| Formula | Space group | System | Theory | Remark | Result | experimental value |
|---|---|---|---|---|---|---|
| CsCl-type RhIn | Pm-3m | Cr-for-Rh substitution, sublattice concentration 1/16 | MACE-MPA-0 (machine-learned potential) | - | substitution energy 1.6 eV | - |
| hexagonal perovskite Ba₅Ta₄O₁₅ | - | Ir-for-Ta substitution (3-fold site), sublattice concentration 1/4 | HSE06 | - | calculated energy of the lowest unoccupied state relative to the highest occupied state 1.198 eV; total magnetization of the cell 2 μB | - |
| Zr₅BN₄ | I4/m | Ti-for-Zr substitution (next to 1 B and 5 N), sublattice concentration 1/15 | GAM | - | substitution energy 0.5 eV | - |
| ZrTi2NbN4 | P4mm | Hf substituting for Ti (site 1 of 2), 1 in 8 | r2SCAN-L | - | near-Fermi-level density of states (DOS, window half-width ≈ 0.4 eV) 0.448 states/eV per atom | - |
| Mg14CuBi | P-6m2 | Li substituting for Mg (next to 12 Mg), 1 in 28 | r2SCAN | - | unit cell dimension a 6.296 Å; lattice parameter c 10.17 Å; average nearest-neighbor distance at the 12-coordinate dopant site 3.116 Å; volume change per atom -0.650 % | - |
| wolframite-type NiMoO4 | P2/c | - | HISS | not the ground state | calculated widest band gap in the vicinity of the Fermi level 3.921 eV; calculated energy of the lowest unoccupied state relative to the highest occupied state 3.921 eV; largest on-site spin moment 1.773 μB | band gap 1.7 eV (polycrystal, 295 K, optical reflectance edge); NiMoO4 (C2/m): ordered moment 1.62 μB (for Ni, 1.5 K, neutron powder diffraction) |
| SrCaSiO₄ (calcium strontium orthosilicate) | P2₁/m | Al-for-Si substitution, sublattice concentration 1/4 | sX-LDA | - | calculated widest band gap in the vicinity of the Fermi level 2.964 eV; calculated energy of the lowest unoccupied state relative to the highest occupied state 2.747 eV; total magnetization of the cell 1 μB; largest on-site spin moment 0.792 μB | - |
| MgTi | P4/nmm | - | r2SCAN | - | cell volume per atom 19 Å3/atom | - |
| SnI₂O₆F₂ | P2₁ | freestanding sheet, 1 layer thick | r2SCAN+SOC | - | calculated minimum vertical band gap 4.199 eV | bulk SnI2O6F2 (P21): band gap 4.08 eV |
| ordered InP₀.₇₅Sb₀.₂₅ | R3m | neutral P on the Sb site, 32-atom supercell | HSE06 | - | calculated energy of the lowest unoccupied state relative to the highest occupied state 0.175 eV | - |
| CaRuIrSi₂ | I-4m2 | (100) face, 6.2 Å thin film | r2SCAN | - | average nearest-neighbor distance 2.503 Å; film thickness measured between the outermost atomic centers 4.301 Å; smallest interatomic separation 2.325 Å | - |
| CsNiI3 | P63/mmc | (10-10) surface, 6.8 Å film | HSE06 | not the ground state | conduction band minimum below the vacuum level 2.9 eV | - |